First-principles data

MACE-MPA-0 (machine-learned potential) run on ScTi4AlN2 in #187 finished: V/N = 14.2 A^3/atom
DFT (PBEsol) run on SrTaP2Cl in Ima2, +2.4% biaxial strain in the (001) plane finished: V/N = 23.1 A^3/atom
MACE-MPA-0 (machine-learned potential) run on Ti8O13 in R-3 finished: V/N = 11.8 A^3/atom
DFT (PBE) run on Na2Br3 in R-3c finished: V/N = 31.2 A^3/atom
rev-vdW-DF2 run on CuSn2SbBr8 in P4mm finished: V/N = 32.0 A^3/atom
DFT (PBEsol) run on CrVO4 in #31 finished: V/N = 10.4 A^3/atom [lab value: CrVO4 (Cmcm): volume 11.38 Å³/atom (diffraction)]
r2SCAN meta-GGA run on Cs2CdPbBr6 in #123, +3% biaxial strain in the (100) plane finished: V/N = 40.0 A^3/atom
GFN1-xTB (tight binding) run on SnSi7 in #146 finished: V/N = 20.5 A^3/atom
SevenNet-l3i5 (machine-learned potential) run on BC8 Sn finished: V/N = 32.5 A^3/atom [lab value: Sn (I41/amd): volume 27.05 Å³/atom (diffraction)]
PBEsol+D3 run on MgZn3O4 in #156 finished: V/N = 11.7 A^3/atom
CHGNet 0.3.0 (machine-learned potential) run on Ti3NiO6 in R3 finished: V/N = 10.5 A^3/atom
PET-MAD-S 1.6 (machine-learned potential) run on YIn2N3 in C2/c, -4.5% biaxial strain in the (001) plane finished: V/N = 12.4 A^3/atom
GFN1-xTB (tight binding) run on 21R-SiC in R3m, +2% biaxial strain in the (0001) plane finished: V/N = 11.7 A^3/atom [lab value: unstrained SiC (P3m1): volume 10.35 Å³/atom (diffraction)]
DFT (PBEsol) run on cubic CsPbBr3 finished: V/N = 40.8 A^3/atom [lab value: volume 40.45 Å³/atom (diffraction)]
r²SCAN+rVV10 run on Li2AgAl in #225 finished: V/N = 15.0 A^3/atom [lab value: Li2AgAl (F-43m): volume 16.00 Å³/atom (diffraction)]
DFT (PBEsol) run on half-Heusler VFeSb finished: V/N = 15.7 A^3/atom
DFT-LDA run on Pb2TiSnO6 in Pmm2 finished: V/N = 12.7 A^3/atom
MACE-MPA-0 (machine-learned potential) run on InGaTe2 in I222, +0.8% biaxial strain in the (001) plane finished: V/N = 31.5 A^3/atom
DFT (PBEsol) run on B2 TiRu, +3.6% biaxial strain in the (111) plane finished: V/N = 14.7 A^3/atom [lab value: unstrained TiRu (Pm-3m): volume 14.47 Å³/atom (diffraction)]
PET-MAD-S 1.6 (machine-learned potential) run on HfCd2 in #194, +1% biaxial strain in the (0001) plane finished: V/N = 20.9 A^3/atom
DFT-LDA run on tetragonal BaTiO3 in #99, -1.5% biaxial strain in the (100) plane finished: V/N = 12.0 A^3/atom [lab value: unstrained BaTiO3 (P4mm): volume 12.81 Å³/atom (298 K, diffraction)]
r2SCAN meta-GGA run on LiCaGa in #187 finished: V/N = 23.3 A^3/atom
PET-OMAD-S (machine-learned potential) run on V2O5 in #59, +2% uniaxial strain along [100] (remark: doubtful: it relaxed to a cell whose proportions differ from the given one's by over 8%) finished: V/N = 13.0 A^3/atom [lab value: unstrained V2O5 (Pmmn): volume 12.80 Å³/atom (292 K, diffraction)]
r2SCAN meta-GGA run on GaInN2 in #156 finished: V/N = 13.5 A^3/atom